{"compound": "Y2CN2O2", "space_group": "P-3m1", "system": "(0001) biaxial strain, ε = +3%", "method": "PBEsol", "calculated E_g [eV]": 3.69}
{"compound": "CuAt", "space_group": "F-43m", "method": "HSE06", "calculated E_g [eV]": 1.32}
{"compound": "BaPtO3", "space_group": "Cmcm", "system": "on the lattice of SrPtO3", "method": "PBEsol", "calculated E_g [eV]": 0.66}
{"compound": "GaLi3", "space_group": "Fm-3m", "system": "(110) biaxial strain, ε = -2.4%", "method": "HSEsol", "calculated E_g [eV]": 0.00}
{"compound": "Sr2CdO2ClBr", "space_group": "I4mm", "method": "WC", "calculated E_g [eV]": 0.89}
{"compound": "strontium nitride hydride", "space_group": "P-3m1", "system": "lattice fixed to that of Ba2NH", "method": "PBEsol+SOC", "calculated E_g [eV]": 1.45}
{"compound": "Hf2SnBi3", "space_group": "P-4m2", "method": "HSE03", "calculated E_g [eV]": 0.00}
{"compound": "zinc-blende SiGe", "space_group": "F-43m", "system": "+2% biaxial strain in the (110) plane", "method": "SOGGA11-X", "calculated E_g [eV]": 2.59, "measured": "Si0.5Ge0.5 (alloy, amorphous): optical gap 1.45 eV (film, hydrogenated a-Si,Ge:H, about 50 at.% Ge, glow discharge, Tauc plot)"}
{"compound": "In2Pd3", "space_group": "P-3m1", "method": "r2SCAN+SOC", "calculated E_g [eV]": 0.00}
{"compound": "K3SH", "space_group": "Pm-3m", "method": "HSE06", "calculated E_g [eV]": 4.06}
{"compound": "B2 ruthenium aluminide", "space_group": "Pm-3m", "system": "-3.6% [001] uniaxial strain", "method": "HSE06", "calculated E_g [eV]": 0.00, "measured": "unstrained RuAl (Pm-3m): band gap 0 eV (metallic, no gap)"}
{"compound": "LaBr2Cl", "space_group": "Cmcm", "method": "evGW0@r2SCAN", "calculated E_g [eV]": 7.03}